First-principles data

formula  space group  system  theory  volume per atom [Å^3/atom]  experiment
GaFeSc2C  P4/mmm, no. 123  -  PET-OMat-S (machine-learned potential)  15  -
MoTi2Ge6  C222, no. 21  -  DFT-LDA  15  -
rock-salt indium monoarsenide  -  -  r²SCAN+rVV10  23  InAs (F-43m): volume = 27.79 Å³/atom (diffraction)
GeSiC  Ima2, no. 46  -  r2SCAN meta-GGA  14  -
Pd6TiY2  P6/mmm, no. 191  -  DFT (PBEsol)  18  -
CoTi  Pm-3m, no. 221  -  DFT (PBEsol)  13  -
Ir7Sn  Fm-3m  +0.8% uniaxial strain along [110]  r2SCAN meta-GGA  15  -
Pb3SeSI2  Cm, no. 8  -  DFT (PBEsol)  35  -
ZrSnPtSe3Te3  Cm  +1.6% biaxial strain in the (100) plane  rVV10  28  -
CdMg5  Amm2, no. 38  -  BLYP  23  -
Pb4SnS3Se2  I4/mmm  -  r2SCAN meta-GGA  27  -
Pb3Ge12Si  R3m  -  r2SCAN meta-GGA  26  -
VNbCaO6  P-1, no. 2  P-1 ordered phase, 67% dissimilar pairs  MACE-MPA-0 (machine-learned potential)  14  -
BiSnAu  R-3m, no. 166  -  r²SCAN+rVV10  28  -
SnHgAg2STe3  Cm, no. 8  -0.8% biaxial strain parallel to (010)  PET-OMat-S (machine-learned potential)  32  -
Mg4RbSb3  P4/mmm, no. 123  +1% uniaxial strain parallel to [001]  AM05  31  -